First-principles data

arsenic dioxide (space group No. 53)
functional: vdW-DF-C09
remark: doubtful: it relaxed to a cell whose proportions differ from the given one's by over 8%
average volume per atom: 13.9 A^3/atom
experiment: AsO2 (Pnma): volume 13.63 Å³/atom (diffraction)

PdSi2V2 (space group No. 127), biaxial ε_∥ = -0.75%, (001) plane
functional: r2SCAN
average volume per atom: 13.3 A^3/atom